DFT results

β-gallium(II) sulfide, +2.25% uniaxial strain along [0001] by DD-r2SCANH -> computed smallest direct gap 3.332 eV [experiment: unstrained GaS (P63/mmc): smallest direct gap 2.79 eV (powder, diffuse reflectance)]
BeZnS2 (P-4m2), +3% uniaxial strain along [001], other dimensions held by LAK -> computed smallest direct gap 4.124 eV
Hg3BeTeS3 (R3m) by HSE12 -> computed smallest direct gap 1.554 eV
NaLi2As (R3m), on the lattice of NaLi2P by HSE06 -> computed smallest direct gap 0.884 eV
stannite-type GaZn2CuS4 by AM05 -> computed smallest direct gap 1.360 eV
Zn2SrO3 (Immm) by HSE03 -> computed smallest direct gap 3.350 eV
Bi2InO4F (C2/m) by r²SCAN -> computed smallest direct gap 2.777 eV
SnLi2GeSe3S (Cm), -0.8% biaxial strain in the (100) plane by PBEsol -> computed smallest direct gap 1.552 eV
RhNaS2 (P-3m1) by HSE06 -> computed smallest direct gap 2.315 eV
B2PSb (R3m), +0.5% uniaxial strain along [0001] by HSE06 -> computed smallest direct gap 1.737 eV
Lu2S2Te (P-3m1), on the lattice of La2S2Te by TASK -> computed smallest direct gap 3.532 eV
Cu2CaSrAs2 (P-3m1) by HSE06 (remark: doubtful) -> computed smallest direct gap 1.036 eV
Pb4SSeTe2 (P3m1) by HSE06 -> computed smallest direct gap 1.394 eV, hole mass (harmonic mean over directions) 0.398 m_e
Cd2MgSeTe2 (Cm), at 2 GPa by r2SCAN-L -> computed smallest direct gap 1.532 eV
Mg2STe (P3m1), +0.75% biaxial strain in the (0001) plane by mTASK -> computed smallest direct gap 4.429 eV
BaMoO4 (P21/m) by HSE06 -> computed smallest direct gap 5.559 eV [experiment: BaMoO4 (scheelite, I41/a): optical gap 4.47 eV (powder, ball-milled 30 min at 850 rpm, crystallite size 27 nm, UV-Vis absorption)]